| compound | space group | system | observed | theory | remark | result |
|---|---|---|---|---|---|---|
| monoclinic ordered Mg0.5Zn0.5Br2 | #10 | 2D sheet, 2-layer stack | - | PBE+D3(BJ) | doubtful | electron effective mass 0.35 mₑ |
| tetragonal NaNbO3 | #127 | - | NaNbO3 (Pbcm): volume = 11.88 Å³/atom (diffraction) | MACE-MPA-0 (machine-learned potential) | - | V/N 12.5 Å3/atom |
| trigonal B3PAsSb | #156 | - | - | WC | - | theoretical minimum vertical band gap 1.566 eV |
| tetragonal ordered Ba0.25Sr0.75Ag2As2 | #139 | - | - | DFT (r2SCAN) | - | electronic density of states near the Fermi level (within about 0.4 eV) 0.314 states/eV per atom |
| GeSi2N4 | Imma | neutral H interstitial, 28-atom cell, from the pure elements | - | rSCAN | doubtful: it includes the strain energy of another functional's geometry | ΔE_f 3.09 eV |
| cubic Ba2NbRuO6 | #225 | - | - | MACE-MPA-0 (machine-learned potential) | - | ΔH_f -2.50 eV atom⁻¹ |
| bcc Mo | - | niobium on a lattice site, sublattice concentration 1/32 | - | DFT-LDA | - | electronic density of states near the Fermi level (within about 0.4 eV) 0.603 states/eV per atom |
| monoclinic PdAs2(001) | #15 | 5.3 Å thin film | - | DFT-LDA | - | E_surf 1.34 J/m² |
| Ga2Al2C3 | R-3m | (11-20) surface, 5.0 Å film | - | DFT (PBE) | - | theoretical E_g 0.30 eV |
| rhombohedral CuInSe2 | #160 | - | CuInSe2 (chalcopyrite, I-42d): bulk modulus = 48 GPa | PET-MAD-S 1.6 (machine-learned potential) | - | bulk elastic modulus 55 GPa |
| rhombohedral PbSnS2 | #166 | neutral vacant tin site, pure-element reservoirs, 28-atom supercell | - | DFT (PBE) | - | ΔE_f 1.23 eV |
| orthorhombic ordered Al0.5Ga0.5P0.25Sb0.75 | #38 | neutral antisite gallium on the aluminum sublattice (next to 2 P and 2 Sb), 32-atom supercell | - | DFT-LDA | - | theoretical HOMO-LUMO energy gap ΔE_HL 0.035 eV |
| tetragonal CdFeO2 | #98 | - | - | DFT (r2SCAN) | doubtful | ΔH_f -1.15 eV atom⁻¹ |
| Sr2CdSi2O7 | P-421m | - | - | DFT (PBEsol) | - | hole conductivity effective mass (directional harmonic mean) 2.583 mₑ |
| hexagonal Fe3Sn | #194 | - | ordered moment = 2.27 μB (single crystal, for Fe, 2 K, SQUID saturation magnetisation per Fe) | DFT (PBEsol) | - | electronic density of states near the Fermi level (within about 0.4 eV) 0.760 states/eV per atom; spin polarisation of the electronic states near the Fermi level -22.24 %; highest spin magnetic moment among all atomic sites 2.209 Bohr magnetons |
| δ3-MoN | - | neutral carbon at an interstitial site, supercell size: 32 atoms, chemical potential limit: N-rich | - | DFT (PBE) | - | ΔE_f 3.62 eV |